Simulation summary

Q: What does PBEsol give for a neutral V vacancy in Ba2VN3 in Cmcm (36-atom cell) (remark: doubtful)?
A: The theoretical largest energy gap near the Fermi level is 0.650 eV.

Q: What does HSE12s give for monoclinic CoYF5 in C2/c, monoclinic?
A: The theoretical largest energy gap near the Fermi level is 6.594 eV, the theoretical HOMO-LUMO energy gap ΔE_HL is 6.594 eV and the largest atomic spin magnetic moment is 2.754 μB.

Task: estimate the GW (G0W0@r2SCAN) result for an yttrium-on-tantalum substitution in orthorhombic TaLaO4 in Cmc21, orthorhombic (substitution level 1/4).
Answer: theoretical largest energy gap near the Fermi level 5.516 eV and theoretical HOMO-LUMO energy gap ΔE_HL 5.516 eV

Task: estimate the PBEsol result for neutral antisite zinc on the gallium sublattice in triclinic AlGaZnSe3Te in P1, triclinic (periodic cell with 35 atoms).
Answer: theoretical largest energy gap near the Fermi level 1.533 eV and theoretical HOMO-LUMO energy gap ΔE_HL 0.000 eV

Q: What does HSE06 give for LaSF in P-6m2?
A: The theoretical largest energy gap near the Fermi level is 2.556 eV and the theoretical HOMO-LUMO energy gap ΔE_HL is 2.556 eV.
In experiments on LaSF (P4/nmm), the optical gap is 2.8 eV (at an unstated temperature).

Q: What does GFN1-xTB (tight binding) give for a neutral B vacancy (next to 2 N and 2 P) in B5N4P in Imm2 (70-atom cell)?
A: The theoretical largest energy gap near the Fermi level is 2.512 eV and the theoretical HOMO-LUMO energy gap ΔE_HL is 0.000 eV.

Task: estimate the HISS result for a silicon-on-tin substitution in wurtzite-stannite SnZnCu2S4 (substitution level 1/4).
Answer: theoretical largest energy gap near the Fermi level 2.235 eV and theoretical HOMO-LUMO energy gap ΔE_HL 2.235 eV

Q: What does r²SCAN give for a phosphorus-on-oxygen substitution (site 2 of 2) in monoclinic CaSr5O6 in C2/m, monoclinic (substitution level 1/24)?
A: The theoretical largest energy gap near the Fermi level is 2.030 eV and the theoretical HOMO-LUMO energy gap ΔE_HL is 0.729 eV.

Q: What does mBJ give for triclinic PdBaI4O12 in P1, triclinic?
A: The theoretical largest energy gap near the Fermi level is 2.543 eV and the theoretical HOMO-LUMO energy gap ΔE_HL is 2.543 eV.
When PdBaI4O12 (P1) is measured, the band gap is 1.97 eV (UV-vis diffuse reflectance).

Task: estimate the HSE06 result for C substituting for N (site 1 of 4) in ScIn3Al4N8 in C2 (1 in 16).
Answer: theoretical largest energy gap near the Fermi level 1.088 eV, theoretical HOMO-LUMO energy gap ΔE_HL 0.883 eV, net magnetic moment of the simulation cell (spin only) 1 μB and largest atomic spin magnetic moment 0.416 μB

Q: What does revTPSS give for a lithium-on-mercury substitution (site 2 of 3) in monoclinic Zn2Hg3Se5 in Cm, monoclinic (substitution level 1/9)?
A: The theoretical largest energy gap near the Fermi level is 0.285 eV and the theoretical HOMO-LUMO energy gap ΔE_HL is 0.000 eV.

Q: What does HSE06@PBE give for a neutral oxygen-site vacancy (site 1 of 8) in monoclinic NbTa2SbO10 in Cm, monoclinic (periodic cell with 28 atoms)?
A: The theoretical largest energy gap near the Fermi level is 3.860 eV and the theoretical HOMO-LUMO energy gap ΔE_HL is 3.860 eV.

Q: What does DD-RSH-CAM give for a chlorine-on-copper substitution in cubic CuBC4N4 in P-43m, cubic (substitution level 1/4)?
A: The theoretical largest energy gap near the Fermi level is 6.174 eV and the theoretical HOMO-LUMO energy gap ΔE_HL is 6.174 eV.

Q: What does r2SCANh give for monoclinic MnHfO4 in P2/c, monoclinic (remark: not the ground state)?
A: The theoretical largest energy gap near the Fermi level is 2.146 eV, the theoretical HOMO-LUMO energy gap ΔE_HL is 2.146 eV and the largest atomic spin magnetic moment is 2.858 μB.

Q: What does r2SCAN+D3(BJ)-ATM give for a neutral interstitial copper atom in trigonal ZrHf2S3Se3 in P31m, trigonal (periodic cell with 27 atoms)?
A: The theoretical largest energy gap near the Fermi level is 0.886 eV and the theoretical HOMO-LUMO energy gap ΔE_HL is 0.000 eV.

Task: estimate the HSE06 result for Cu2HfS2Se in P-1.
Answer: theoretical largest energy gap near the Fermi level 1.530 eV and theoretical HOMO-LUMO energy gap ΔE_HL 1.530 eV

Task: estimate the M08-HX result for trigonal AlIn2P2As in P3m1, trigonal.
Answer: theoretical largest energy gap near the Fermi level 3.595 eV and theoretical HOMO-LUMO energy gap ΔE_HL 3.595 eV

Task: estimate the LC-ωPBE result for a neutral native ruthenium interstitial in monoclinic RuK2F2Cl4 in C2/m, monoclinic (periodic cell with 36 atoms) (remark: doubtful).
Answer: theoretical largest energy gap near the Fermi level 5.423 eV

Q: What does HSE12s give for rhombohedral Na3Cs3As2 in R-3m, rhombohedral?
A: The theoretical largest energy gap near the Fermi level is 0.702 eV and the theoretical HOMO-LUMO energy gap ΔE_HL is 0.702 eV.

Q: What does HSE06 give for monoclinic MnNaO4 in P21/c, monoclinic?
A: The theoretical largest energy gap near the Fermi level is 3.445 eV and the theoretical HOMO-LUMO energy gap ΔE_HL is 3.445 eV.

Q: What does DD-r2SCANH give for a neutral hydrogen-site vacancy in rhombohedral LaOH in R-3m, rhombohedral (periodic cell with 24 atoms)?
A: The theoretical largest energy gap near the Fermi level is 2.676 eV, the theoretical HOMO-LUMO energy gap ΔE_HL is 1.951 eV, the net magnetic moment of the simulation cell (spin only) is 1 μB and the largest atomic spin magnetic moment is 0.043 μB.

Task: estimate the HISS result for monoclinic Ge7Si5 in Pm, monoclinic.
Answer: theoretical largest energy gap near the Fermi level 1.314 eV and theoretical HOMO-LUMO energy gap ΔE_HL 1.314 eV

Task: estimate the r²SCAN result for a gallium-on-mercury substitution (site 1 of 2) in monoclinic ZrHg3S2Cl6 in P21/c, monoclinic (substitution level 1/6) (remark: doubtful: a missing or small moment may come from starting with too little spin, or none).
Answer: theoretical largest energy gap near the Fermi level 2.040 eV and theoretical HOMO-LUMO energy gap ΔE_HL 0.000 eV

Q: What does r2SCAN0 give for ilmenite-type MgGeO3 in R-3, rhombohedral?
A: The theoretical largest energy gap near the Fermi level is 7.164 eV and the theoretical HOMO-LUMO energy gap ΔE_HL is 7.164 eV.
When MgGeO3 (Pbca) is measured, the optical gap is 5.68 eV (polycrystal, 295 K, diffuse reflectance).

Q: What does HSE06 give for a neutral Sc vacancy (site 1 of 2) in Sc5In3N8 in Pmmm (32-atom cell)?
A: The theoretical largest energy gap near the Fermi level is 1.786 eV and the theoretical HOMO-LUMO energy gap ΔE_HL is 0.000 eV.

Task: estimate the HISS result for a neutral N vacancy in MgBe2N2 in P-3m1 (45-atom cell).
Answer: theoretical largest energy gap near the Fermi level 3.049 eV, theoretical HOMO-LUMO energy gap ΔE_HL 1.353 eV, net magnetic moment of the simulation cell (spin only) 1 μB and largest atomic spin magnetic moment 0.078 μB

Task: estimate the PBEsol result for a gallium-on-sulfur substitution in monoclinic K2SCl6 in C2/m, monoclinic (substitution level 1/4).
Answer: theoretical largest energy gap near the Fermi level 2.168 eV and theoretical HOMO-LUMO energy gap ΔE_HL 0.000 eV

Q: What does HISS give for a neutral oxygen-site vacancy (3-fold site) in orthorhombic Pt3MnO6 in Cmmm, orthorhombic (periodic cell with 30 atoms) (remark: not the ground state; doubtful: the moment doesn't fit the electron count, so bands are partly filled on this k-mesh)?
A: The theoretical largest energy gap near the Fermi level is 0.814 eV, the theoretical HOMO-LUMO energy gap ΔE_HL is 0.000 eV, the net magnetic moment of the simulation cell (spin only) is 14.5 μB and the largest atomic spin magnetic moment is 4.514 μB.

Q: What does AM05 give for triclinic Zn5AlSeTe5 in P1, triclinic (dopants on nearby sites)?
A: The theoretical largest energy gap near the Fermi level is 0.834 eV and the theoretical HOMO-LUMO energy gap ΔE_HL is 0.834 eV.

Q: What does HSE06 give for an arsenic-on-tellurium substitution (site 1 of 4) in triclinic Cd3STe2 in P1, triclinic (substitution level 1/8) (remark: doubtful: the k-mesh, or the interpolation on it, may be too coarse)?
A: The theoretical largest energy gap near the Fermi level is 0.829 eV.

Q: What does r²SCAN give for As substituting for Se in Zn7S4Se3 in R3 (1 in 6)?
A: The theoretical largest energy gap near the Fermi level is 2.072 eV and the theoretical HOMO-LUMO energy gap ΔE_HL is 0.000 eV.

Q: What does HSE06 give for a neutral potassium-site vacancy in tetragonal AuKSe2 in P4/mbm, tetragonal (periodic cell with 32 atoms)?
A: The theoretical largest energy gap near the Fermi level is 1.591 eV and the theoretical HOMO-LUMO energy gap ΔE_HL is 0.000 eV.